DFT results

TiMoN2 [Pmm2] | BLYP | volume 10.3 Å³ per atom
MoAg [Cmmm, no. 65] | DFT-r2SCAN | volume 16.2 Å³ per atom
CuPt-ordered Ga2PAs [R3m] | PET-OMAD-S (machine-learned potential) | volume 21.4 Å³ per atom
defect chalcopyrite CdAl2S4, under biaxial strain of +2.4% in the (110) plane | DFT-r2SCAN | volume 23.4 Å³ per atom [observed: unstrained CdAl2S4 (I-4): volume = 22.82 Å³/atom (diffraction)]